{"formula": "tetragonal ordered PbHf0.5Zr0.5O3", "sg": "P4/mmm", "case": "at a pressure of 2 GPa", "xc": "AM05", "calculated minimum direct energy gap [eV]": 2.414}
{"formula": "Hg2SeTe", "sg": "R3m", "case": "on the lattice of Cd2SeTe", "xc": "PBEsol", "remark": "without LO-TO splitting", "highest phonon wavenumber at q = 0 (without LO–TO splitting) [cm^-1]": 166}
{"formula": "monoclinic SnHfTe3S", "sg": "Pm", "case": "sheared by +1.5% between the [010] and [100] axes", "xc": "optB86b-vdW", "remark": "doubtful", "average DOS within approximately ±0.2 eV of the Fermi level [states/eV per atom]": 0.224}
{"formula": "trigonal ordered MgS0.125Se0.5Te0.375", "sg": "P3m1", "xc": "LDA", "electron effective mass [m0]": 0.20}
{"formula": "NiMo", "sg": "P4/mmm", "xc": "PBEsol", "E_form [eV per atom]": -0.01}
{"formula": "AuSn4", "sg": "Ccce", "case": "+1.2% uniaxial strain along [001]", "xc": "PBEsol", "average DOS within approximately ±0.2 eV of the Fermi level [states/eV per atom]": 0.424}
{"formula": "monoclinic AlGd2Ge2", "sg": "C2/c", "xc": "PBE+U", "average volume per atom [Å³/atom]": 22.0, "experiment": "volume 21.62 Å³/atom (diffraction)"}
{"formula": "zhangpeishanite (BaFCl)", "case": "under biaxial strain of +0.8% in the (001) plane", "xc": "PBE", "strain energy per atom [meV/atom]": 0.368, "average in-plane normal stress (+ tensile, − compressive) [GPa]": 0.421}
{"formula": "Zr2CN", "sg": "Pmmn", "xc": "SCAN", "remark": "doubtful: it includes the strain energy of another functional's geometry", "E_form [eV per atom]": -1.39}
{"formula": "CuInO2", "sg": "Pna21", "xc": "HSE06", "calculated minimum direct energy gap [eV]": 1.608}
{"formula": "In3AlP2As2", "sg": "Pmm2", "case": "Pm order", "xc": "WC", "remark": "doubtful: it includes the strain energy of another functional's geometry", "energy difference ΔE with respect to the Pmm2 ordered configuration [meV/atom]": -1.985}
{"formula": "Mg5Co9P7", "sg": "P-6", "case": "+1% uniaxial strain along [0001]", "xc": "PBE", "average volume per atom [Å³/atom]": 12.8}
{"formula": "pseudobrookite Ti2MgO5", "xc": "PBEsol", "E_form [eV per atom]": -3.11, "experiment": "formation enthalpy -2509 kJ/mol, or -3.251 eV/atom (298 K, NIST-JANAF thermochemical tables)"}
{"formula": "Mo2Al", "sg": "Fm-3m", "xc": "PBEsol", "average DOS within approximately ±0.2 eV of the Fermi level [states/eV per atom]": 1.188, "avg. Fermi velocity vF [10⁵ m/s]": 3.511}
{"formula": "Zr3TiO8", "sg": "P-4m2", "xc": "PBEsol", "a [angstrom]": 3.537, "unit cell dimension c [angstrom]": 10.32, "density ρ [g/cm^3]": 5.781, "⟨dNN⟩ [angstrom]": 2.031}
{"formula": "tetragonal AlGaScN3", "sg": "I4mm", "case": "under biaxial strain of -1% in the (001) plane", "xc": "MS2", "average volume per atom [Å³/atom]": 9.7}
{"formula": "hexagonal NbSnTe4", "sg": "P-6m2", "case": "at a pressure of 4 GPa", "xc": "rev-vdW-DF2", "average volume per atom [Å³/atom]": 26.4}
{"formula": "cubic MnNiLa2S6", "sg": "Fm-3m", "case": "at a pressure of 5 GPa", "xc": "PBEsol", "a [angstrom]": 8.896, "density ρ [g/cm^3]": 5.507, "⟨dNN⟩ [angstrom]": 2.398, "shortest Ni–neighbor distance in the first coordination shell [angstrom]": 2.206, "maximum first-shell bond length around nickel [angstrom]": 2.206, "relative volume change [%]": -4.411}
{"formula": "monoclinic ordered Mg0.5Cd0.5CoO2", "sg": "Pm", "xc": "PET-OMat-S (machine-learned potential)", "remark": "not the ground state", "average volume per atom [Å³/atom]": 13.4}
{"formula": "rhombohedral C3Si2", "sg": "R3m", "case": "under biaxial strain of -3% in the (11-20) plane", "xc": "PBEsol", "remark": "doubtful: the gap is so narrow that the bands may be crossed or inverted", "calculated minimum direct energy gap [eV]": 1.431}
{"formula": "orthorhombic AgKH2O2", "sg": "Amm2", "xc": "PBE", "average volume per atom [Å³/atom]": 13.7}
{"formula": "cubic SbTe", "sg": "Fm-3m", "case": "initial space group R-3m", "xc": "MS2", "remark": "doubtful: it includes the strain energy of another functional's geometry", "energy difference ΔE with respect to the P-3m1 phase [meV/atom]": 101.7}
{"formula": "monoclinic Co3RuGe2Si2", "sg": "Cm", "xc": "r2SCAN", "calculated bandgap energy [eV]": 0.00}
{"formula": "ScAlN2", "sg": "P4/mmm", "case": "+0.8% biaxial strain in the (110) plane", "xc": "r2SCAN", "average volume per atom [Å³/atom]": 10.2}